According to PBEsol+DMFT, Mn substituting for Fe in FeNi5P (P4/mmm) (1 in 4) has a highest long-lived on-site d-electron moment in the paramagnetic (PM) phase of 3.761 μB and an instantaneous d-shell moment (maximum over sites) of 3.881 μB.
According to r2SCAN, Ag3Sr5 (Fmmm) has a density of states within about 0.4 eV of the Fermi energy of 0.674 states/eV per atom.
According to MGGAC, a neutral V_N center in Zr2MgN (R3m) (28-atom host supercell) has a density of states within about 0.4 eV of the Fermi energy of 0.559 states/eV per atom.
At the PET-OMAD-S (machine-learned potential) level, Ga3Ru2Ca (Cmcm) (remark: without LO-TO splitting) shows an ω_max(Γ) of 314 cm⁻¹.
At the HSE06 level, a neutral Ru vacancy (site 1 of 3) in Ru5Rh (P-6m2) (54-atom cell) shows a density of states within about 0.4 eV of the Fermi energy of 0.713 states/eV per atom.
According to HISS, Ca2CdSbBi (Cmc21) has an electron effective mass of 0.28 m_e.
At the PBEsol level, a TiHf5N5(100) slab (C2/m) (9.4 Å thick) shows a density of states within about 0.2 eV of the Fermi energy of 0.526 states/eV per atom.
At the vdW-DF-cx level, Ag substituting for Rh in RhPdZnAl (P4mm) (1 in 8) shows a density of states within about 0.4 eV of the Fermi energy of 0.372 states/eV per atom.
At the r2SCAN level, ordered Zr0.5Ti0.5As (P-3m1) (remark: without LO-TO splitting) shows an ω_max(Γ) of 285 cm⁻¹.
At the SevenNet-0 (machine-learned potential) level, an Al_Ga center (site 1 of 3) in Ga4InPd3La2 (C222) (1 of 12 replaced) (remark: doubtful: it relaxed to a cell whose proportions differ from the given one's by over 8%) shows a ΔE_sub of -0.21 eV.
At the r2SCAN level, Ba2Pd4As2BiSb (Cmcm) shows an average distance d_avg from Bi to the 6 nearest atoms of 2.870 Å.
According to HSE06+D3, PbTiO3 (P21/m) has an average distance d_avg from Ti to the 6 nearest atoms of 1.990 Å.
According to PBEsol, SnZnBa2 (Fm-3m) has a calculated electronic gap between occupied and empty levels of 0.000 eV.
According to r2SCAN, a neutral V_Mg center (site 3 of 4) in CuMg7O8 (P4/mmm) (32-atom host supercell) has a mean radial shift ⟨Δr⟩ of the defect's first neighbours (negative if inward) of 0.114 Å and a maximum atomic displacement in the host lattice of 0.236 Å.
According to HSE06, a ZnCsBr3(001) slab (C2/m) (17.4 Å thick) has a calculated bandgap energy of 5.19 eV.
At the PBEsol level, an AlMo4S8(001) slab (I-4m2) (14.5 Å thick) shows a calculated bandgap energy of 0.00 eV.
According to PBEsol, ZnAgCuBr4 (P222) has an electron effective mass of 0.24 m_e.
At the rev-vdW-DF2 level, Pd2Se3 (R-3c) shows a density of states within about 0.4 eV of the Fermi energy of 0.496 states/eV per atom.
Measurements on undoped GaCuO2 (R-3m) find a band gap of 2.55 eV (powder, optical absorption). At the PBEsol level, a S_O center in 3R-GaCuO2 (5.56% S doping) shows a calculated maximum bandgap in the neighbourhood of the Fermi energy of 0.936 eV and a calculated electronic gap between occupied and empty levels of 0.936 eV.
Experiment gives bulk NiSbS (P213) a band gap of 0 eV (metallic, no gap). At the r2SCAN level, a NiSbS(001) slab (P213) (8.8 Å thick) shows a calculated bandgap energy of 0.00 eV.
According to M06-SX, a F_N center (site 1 of 2) in Ti4CN3 (Cmmm) (16.7% F doping) has a density of states within about 0.4 eV of the Fermi energy of 0.206 states/eV per atom.
According to MACE-MPA-0 (machine-learned potential), a neutral Sn interstitial in TiSnPt2S8 (P3m1) (36-atom cell, from the pure elements) (remark: doubtful: it includes the strain energy of another functional's geometry) has an E_form of 0.58 eV.
At the HSE06 level, IrB (P63/mmc) shows a density of states within about 0.4 eV of the Fermi energy of 0.106 states/eV per atom.
At the r2SCAN+rVV10 level, the (110) surface of Pb3Sn2SeTe4 (I4/mmm) (6.3 Å film) shows an EA of 3.39 eV.